First-principles data

* Ru3Ge (Pm-3m): MS-B86bl magnetization M 0.49 μB per atom
* Cd2ZnSb2 (P3m1), on the lattice of Mg2ZnSb2: HSE06 density of states within about 0.2 eV of the Fermi energy 0.232 states/eV per atom
* ordered Hf0.6Ti0.4Se1.8Te0.2 (P3m1), at 3 GPa: rev-vdW-DF2 density of states within about 0.4 eV of the Fermi energy 0.277 states/eV per atom
* AgCd2AlTe4 (I-42m): PBEsol wavenumber of the lowest-lying optical phonon at the Brillouin zone centre (negative if imaginary) 32.89 cm⁻¹
* C6N6Se3 (P21/m): rVV10 calculated direct band gap 0.661 eV
* ordered Sn0.5Ge0.5S0.5Se0.5 (P21/m), +2% biaxial strain in the (001) plane: r2SCAN+rVV10 lattice constant a 4.533 Å, unit-cell parameter b 3.976 Å, cell parameter along the c axis 11.09 Å, ρ_calc 5.025 g/cm^3, nearest-neighbor distance averaged over all atoms 2.527 Å, distance from germanium to the closest atom in its first coordination shell 2.424 Å
* HfFeAuSi2 (I-4m2): HSE06 calculated bandgap energy 0.00 eV
* ScMnIr4 (F-43m), on the lattice of ScMnNi4: PBEsol density of states within about 0.2 eV of the Fermi energy 0.728 states/eV per atom, spin polarisation near the Fermi level 14.21 %, largest on-site spin moment 3.383 μB
* Mn8Sn (I4/mmm), +2% uniaxial strain along [001]: HSE06 calculated bandgap energy 0.00 eV
* SnGe6Se3S2Te2 (Imm2), at 4 GPa: SOGGA11 atomic volume 21.0 A^3/atom
* ordered Nb3In0.5Ga0.5 (Pm-3), +1.2% uniaxial strain along [111]: r2SCAN σ_uniaxial (tensile > 0) 0.772 GPa
* W2Ru5Ni (Amm2), +1% biaxial strain in the (001) plane: PET-MAD-S 1.6 (machine-learned potential) elastic strain energy 3.922 meV atom⁻¹, average in-plane stress (tensile positive) 4.567 GPa
* In4BSb5 (R-3m): PET-MAD-S 1.6 (machine-learned potential) E_f 0.26 eV/atom
* TiVFeCo (F-43m), -0.8% biaxial strain in the (001) plane: r2SCAN ρ_calc 7.097 g/cm^3, nearest-neighbor distance averaged over all atoms 2.532 Å, distance from vanadium to the closest atom in its first coordination shell 2.532 Å, distance from V to its farthest first-shell neighbor 2.532 Å, εzz (z normal to the (001) plane) 0.533 %
* CdSe (P63/mmc), started as C2/m: rev-vdW-DF2 Hill shear modulus 12.56 GPa, aggregate Young's modulus Y (VRH) 34.81 GPa, c11 74.66 GPa, c12 59.15 GPa, c13 32.22 GPa, c33 67.65 GPa [experiment: CdSe (P63mc): shear modulus = 15.29 GPa (polycrystal, 295 K, from pulse-echo speeds of sound), Young's modulus = 41 GPa (polycrystal, 298 K)]
* MnRh2Se4 (C2/m), on the lattice of CoRh2Se4: r2SCAN nearest-neighbor distance averaged over all atoms 2.493 Å, average of the 8 shortest interatomic distances from the Mn site 2.640 Å
* ordered Ga0.75Al0.25Se0.75S0.25 (P3m1), at 3 GPa: HSE06+D3(BJ) calculated bandgap energy 1.51 eV
* CaAgTeF (P4/nmm), -0.5% uniaxial strain along [001]: r2SCAN (remark: doubtful) directionally averaged hole effective mass (harmonic mean) 0.507 m0
* NbSnSSe3 (Cm): HSE06 (remark: doubtful: it includes the strain energy of another functional's geometry) E_f -0.62 eV/atom
* CdAc2O4 (I4/mmm): r2SCAN E_f -2.77 eV/atom
* BeCd5Te6 (P3m1): PBEsol atomic volume 31.9 A^3/atom
* ordered Zr0.5Ti0.5O2 (P2/c), -1% biaxial strain in the (010) plane: r2SCAN distance from O to its farthest first-shell neighbor 1.943 Å, εzz (z normal to the (010) plane) 1.158 %
* Ti6Fe5Al (Immm), at 8 GPa: PBEsol atomic volume 12.4 A^3/atom
* CaF2 (P42/mnm): HSE06 calculated bandgap energy 8.92 eV [experiment: CaF2 (Fm-3m): band gap = 12.0 eV (approximate value)]